DFT results

formula & space group & case & method & result & measured \\
\hline
cotunnite hafnium dioxide & Pnma & - & GW (G₀W₀@HSE06) & calculated minimum direct band gap 5.212 eV; median optical excitation energy 10.85 eV & HfO2 (monoclinic, P21/c): smallest direct gap = 5.61 eV (powder, 300 K, diffuse reflectance) \\
K2LaNb5O15 & P4/mbm & - & r2SCAN & calculated minimum direct band gap 2.768 eV & - \\
Ag2AlH5 & P4/mmm & on the lattice of Na2AlH5 & HSE06 & calculated minimum direct band gap 0.861 eV & - \\
X2 phase yttrium monosilicate & - & -1% biaxial strain in the (001) plane & r²SCANh & calculated minimum direct band gap 6.338 eV & unstrained Y2SiO5 (C2/c): optical gap = 6.69 eV (8 K) \\
hexagonal lanthanum(III) oxide & - & - & GW (G₀W₀@HSE06) & calculated minimum direct band gap 5.857 eV & La2O3 (C-form, Ia-3): optical gap = 5.6 eV (film, onset of strong absorption, UV absorption edge) \\
CdHg$_3$Te$_4$ & I$\bar{4}$2m & -1% biaxial strain in the (100) plane & HISS+SOC & calculated minimum direct band gap 0.342 eV; strain energy 1.240 meV/atom; mean in-plane stress (negative in compression) -0.545 GPa & - \\
Na$_2$AgAsSeS$_3$ & Cm & - & HSE06 & calculated minimum direct band gap 1.804 eV; median optical excitation energy 5.577 eV & - \\
Au$_5$YS$_4$ & P$\bar{1}$ & - & HSE06 & calculated minimum direct band gap 1.500 eV & - \\
chalcopyrite zinc tin arsenide & - & +1.5% biaxial strain in the (001) plane, other dimensions held & HSEsol & calculated minimum direct band gap 0.390 eV & unstrained ZnSnAs2 (I-42d): band gap = 0.65 eV \\
BiF3 & P63/mmc & - & r2SCAN & calculated minimum direct band gap 5.878 eV & - \\
In$_5$AgSeS$_7$ & R3m & - & HSE06 & calculated minimum direct band gap 1.061 eV & - \\
CaBi$_2$GeO$_6$ & R3 & on the lattice of CaBi2NbO6 & QSGW & calculated minimum direct band gap 4.647 eV; median optical excitation energy 8.047 eV & - \\